Calculated properties

Compound  Symmetry  Case  Functional  Theoretical Eg [eV]  experimental value
rhombohedral Na4BaP2  R-3m, rhombohedral  -  DFT-HSE06  1.60  -
orthorhombic CsSnBr3 (caesium tin bromide)  Cmcm, orthorhombic  -  r2SCAN+rVV10  2.13  -
monoclinic BaScInBr6  P2_1, monoclinic  -  DD-r2SCANH with spin-orbit coupling  4.38  -
BeP2O6  P21/c  -  r2SCAN+rVV10  6.88  -
PbSbF5  Imm2  -  r2SCAN+rVV10  3.29  -
3R beta-CuSCN  R3m  -  r2SCAN+rVV10  2.29  optical gap 3.6 eV (β, p-type, absorption edge at 345 nm, diffuse reflectance)
orthorhombic Cu3NbO4  Cmmm, orthorhombic  -  DD-r2SCANH with spin-orbit coupling  1.26  -
Na2Pb2Te3  R-3m  -  DFT-HSE06  1.68  -
monoclinic Li10Hf2MoN8  P2_1/m, monoclinic  -  DD-r2SCANH with spin-orbit coupling  3.32  -
tetragonal BeB2Se4  I-42m, tetragonal  -  DFT-r2SCAN  1.62  -
rhombohedral Tl2CaO2  R-3m, rhombohedral  -  r2SCAN+rVV10  1.99  -
monoclinic Cs3GaS3  C2/m, monoclinic  -  DFT-HSE06  3.64  -
tetragonal Ca2As  I4/mmm, tetragonal  -  DFT-PBE  0.00  -
orthorhombic LiSrBr3  Cmcm, orthorhombic  -  DFT-HSE06  5.50  -
monoclinic NaP5  P2_1/m, monoclinic  -  DD-r2SCANH  1.66  -
orthorhombic Hg3TeS2  Imm2, orthorhombic  -  r2SCAN+rVV10  0.00  -
monoclinic YTi2O5F  Cm, monoclinic  -  DFT-r2SCAN  3.71  -
tetragonal RaCd2As2  I4/mmm, tetragonal  start: HSE06  GW (G₀W₀@HSE06)  0.78  -
CeThN2Te  I4mm  -  DFT-r2SCAN  0.88  -
ZrZnGe  I4/mmm  -  DFT-r2SCAN  0.00  -
tetragonal GaAlAs2  P-4m2, tetragonal  -  GW (G₀W₀@r2SCAN)  2.26  -
tetragonal KAlTe2  I-42d, tetragonal  -  DFT-HSE06  3.04  -
cristobalite-type boron arsenate  I-4, tetragonal  -  DFT-HSE06  6.96  -
ScMoC2  Pmmn  -  DFT-r2SCAN  0.00  -
hexagonal barium diiodide  -  -  DFT-HSE06  3.88  -
monoclinic NaMoO2(PO4)  P2_1/c, monoclinic  -  DFT-r2SCAN  2.98  -
tetragonal Ca(SCN)2 (calcium thiocyanate)  P-42_1m, tetragonal  -  DFT-HSE06  4.29  -
hexagonal NaNbSe2  P6_3/mmc, hexagonal  -  DFT-r2SCAN  0.70  -
monoclinic KP7  P2_1/m, monoclinic  -  DFT-HSE06  1.73  -
rhombohedral AgBiP2S6  R3, rhombohedral  -  DFT-HSE06  2.96  AgBiP2S6 (P-1): band gap 1.7 eV (powder, 295 K, diffuse reflectance)
tetragonal Sr6In4Pb  P4/mmm, tetragonal  -  DFT-r2SCAN  0.00  -
cubic Rb2AuRhF6  Fm-3m, cubic  -  r2SCAN+rVV10  1.27  -